Simulation summary

Crystal	Symmetry	System	experiment	Functional	Remark	Calculated VBM–CBM gap [eV]
RhNi3	#221	-	-	HSE	-	0.00
SrNa2Se2	P-3m1	-	-	DFT-LDA	-	2.22
LaCu2F6 (010) surface	#12	4.1 Å thick film	-	HISS	doubtful: the cells may be in different spin or electronic states, so their differences needn't come from the stated change	0.72
Ni2CuAl	I4/mmm	(100) surface, 5.6 Å film	-	HSE	-	0.00
NbIr2Cu	-	(100) film, about 8 Å thick ({110} on the underlying tetragonal axes), with Zn for the outermost Cu	-	HSEsol+SOC	-	0.00
Sc2Mn3Ge (10-10) surface	#194	12.7 Å thick film	-	r²SCAN	-	0.00
PtCuAl	F-43m	(110) surface, 10.2 Å film	-	HSE	-	0.00
TaNbO5	#11	-	-	vdW-DF-cx	-	2.21
TiVO4 (001) surface	#12	12.3 Å thick film	-	r²SCAN	-	0.25
ordered Ba0.75Sr0.25 (11-20) surface	#187	6.4 Å thick film	-	HSE	-	0.00
Ba4SiCl4 (110) surface	#12	13.2 Å thick film	-	HSE	-	1.04
Ir2S3	Pbcn	-	-	r²SCAN	-	1.07
YCo2Si2	#139	-	-	r²SCAN-L	-	0.00
CaZn2GaAl (100) surface	#44	10.2 Å thick film	-	r²SCAN+rVV10	-	0.00
orthorhombic dichromium boride (010) surface	-	7.3 Å thick film	bulk Cr2B (Fddd): band gap 0 eV (a metal, no gap)	r²SCAN+rVV10	-	0.00
Cd3HgS2Te2 (11-20) surface	#156	4.4 Å thick film	-	HSE	-	2.92
CdHg3S3Se	P1	-	-	r²SCAN	doubtful: so small a gap may close between the k-points	0.07
Nb3Ru4Cu	#139	-	-	HISS	-	0.00
Pt2Sn5 (10-11) surface	#166	11.7 Å thick film	-	HSE	-	0.00
Au5Ag6Cu	#71	-	-	HSE	-	0.00
copper indium sulfide (11-20) surface	#160	9.7 Å thick film	bulk CuInS2 (chalcopyrite, I-42d): band gap 1.53 eV (300 K)	HSE	-	0.98
LaVNiP2 (100) surface	#119	5.7 Å thick film	-	GGA-PBEsol	-	0.00
AuAgSb	F-43m	(110) surface, 4.5 Å film	-	MGGAC	-	0.00
RbScGeBr6 (11-20) surface	#149	10.5 Å thick film	-	sX-LDA	-	3.60